Calculations on Al2BP3 (I-4m2) with MGGAC yield a theoretical minimum direct band gap of 1.879 eV. Calculations on H4PbNCl3 (R3, No. 146) (under +3.38% shear between [1-100] and [0001]) with LMBJ yield a theoretical minimum direct band gap of 4.152 eV. With MS2, we obtain for Ge6SSe3Te2 (Pmm2, No. 25) (remark: doubtful: the gap is so narrow that the bands may be crossed or inverted) a theoretical minimum direct band gap of 0.034 eV. With HSE, we obtain for ferroelectric lithium metaniobate ((11-20) plane strained biaxially by -0.5%) a theoretical minimum direct band gap of 5.151 eV, an E_strained − E_unstrained of 0.420 meV per atom and a mean biaxial stress (tension positive) of -1.271 GPa. In the lab, unstrained LiNbO3 (R3c) shows a smallest direct gap of 4.12 eV (optical absorption). Calculations on ordered Mg0.75Hg0.25Te (P-43m, No. 215) with optB88-vdW yield a theoretical minimum direct band gap of 1.312 eV. With HSE, we obtain for wurtzite beryllium monoxide (P63mc, No. 186) a theoretical minimum direct band gap of 9.523 eV. Measurements on it find a band gap of 10.63 eV (wurtzite, 77 K, direct). Calculations on Cs3RbLi2P2 (Pm, No. 6) (uniaxial strain ∥ [100]: -3%) with HSE yield a theoretical minimum direct band gap of 1.623 eV. With evGW@r2SCAN, we obtain for RbNa2SbSeS3 (Cm) a theoretical minimum direct band gap of 4.715 eV. With GGA-PBEsol, we obtain for ordered AlP0.2Sb0.8 (I-4, No. 82) ((001) plane strained biaxially by -1.2%) a theoretical minimum direct band gap of 1.337 eV. Calculations on KPSSe2 (Immm, No. 71) with r²SCAN yield a theoretical minimum direct band gap of 1.417 eV. Calculations on antimonic oxide (C2/c, No. 15) with DFT-LDA yield a theoretical minimum direct band gap of 0.427 eV. Calculations on BaCaCdP2 (Cmc21, No. 36) with GW (G0W0 from r2SCAN) yield a theoretical minimum direct band gap of 1.782 eV. Calculations on ordered CdS0.25Te0.75 (Cm, No. 8) with WC yield a theoretical minimum direct band gap of 0.283 eV. Calculations on Sc2CuAgSn2S6 (Cm, No. 8) (uniaxial strain ∥ [100]: +1%) with CAM-B3LYP yield a theoretical minimum direct band gap of 4.746 eV. Calculations on CaPb2SnTe4 (P4/mmm, No. 123) with HSE yield a theoretical minimum direct band gap of 1.217 eV, an orientationally averaged effective hole mass (harmonic average) of 0.148 m0, a VRH shear modulus G of 26.05 GPa, an E_VRH of 64.75 GPa, a C11 of 76.63 GPa and a C12 of 41.89 GPa. Calculations on 1T-HfSe2 (P-3m1) (at 6 GPa) with HSE06+D3(BJ) (remark: doubtful: the gap is so narrow that the bands may be crossed or inverted) yield a theoretical minimum direct band gap of 1.650 eV. Measurements on HfSe2 (1T, P-3m1) at ambient pressure find a smallest direct gap of 2.02 eV (reflectivity).